First-principles data

* monoclinic Li3InCl6 (C2/m), interstitial H: r2SCAN+rVV10, against HSE06's band edges Hi donor level below the CBM 0.84 eV, acceptor level position above Ev 4.12 eV, deepest defect level measured from the nearest band edge 0.84 eV
* beta-lithium nitride (#194), NM calculation: r2SCAN+rVV10 atomic volume 8 Å³/atom [expt.: Li3N (P6/mmm): volume = 11.36 Å³/atom (diffraction)]
* NbAsS2 (#166): r²SCAN maximum on-site magnetic moment 0.43 μ_B, magnetization 0.00 T, modulus of the electron spin polarization P(EF) 0.0 %, lowest energy among non-FM spin configurations, referenced to FM -4.8 meV per magnetic atom
* Ba3In2O5Cl2 (I4/mmm): r²SCAN calculated band-gap energy 2.2 eV
* InBaGeH(01-12) (#164): r2SCAN+rVV10 (remark: may be polar) surface energy per unit area 0.8 J m⁻²
* Ge in Al40Ga8N48 at −1% strain: VASP (PBEsol, Makov-Payne) depth of the (+1/−1) charge-state transition level 0.156 eV, defect correlation energy U -0.207 eV, vertical ionization energy of the defect 1.77 eV
* SnSr3Se4 (#25): r²SCAN density ρ 4.77 g/cc, energy above the convex hull of competing phases 18 meV atom⁻¹, cohesive energy 4.22 eV per atom
* Sr3AlO4F (I4/mcm): r2SCAN+U, at the ground state's structure estimated depth of the Eu²⁺ 5d level below the conduction band minimum 0.78 eV